DFT results

[DFT (PBEsol)] infinite-layer SrCuO2 in P4/mmm, +2.25% uniaxial strain along [100] (remark: without LO-TO splitting): highest phonon wavenumber at q = 0 (without LO–TO splitting) = 544 cm⁻¹; vs lab value: unstrained SrCuO2 (Cmcm): highest zone-centre phonon = 580 cm⁻¹ (single crystal, polarized far-infrared reflectivity fit)
[HSE12] NbVW2 in P4/mmm (remark: without LO-TO splitting): highest phonon wavenumber at q = 0 (without LO–TO splitting) = 335 cm⁻¹
[r2SCAN+D4] ZnAlBO4 in I-4, -0.8% biaxial strain in the (001) plane (remark: without LO-TO splitting): highest phonon wavenumber at q = 0 (without LO–TO splitting) = 943 cm⁻¹
[PET-OMat-S+D3(BJ) (machine-learned potential)] ordered HgS0.25Se0.25Te0.5 in I-42m, +1.2% axial strain in the [110] direction (remark: without LO-TO splitting): highest phonon wavenumber at q = 0 (without LO–TO splitting) = 225 cm⁻¹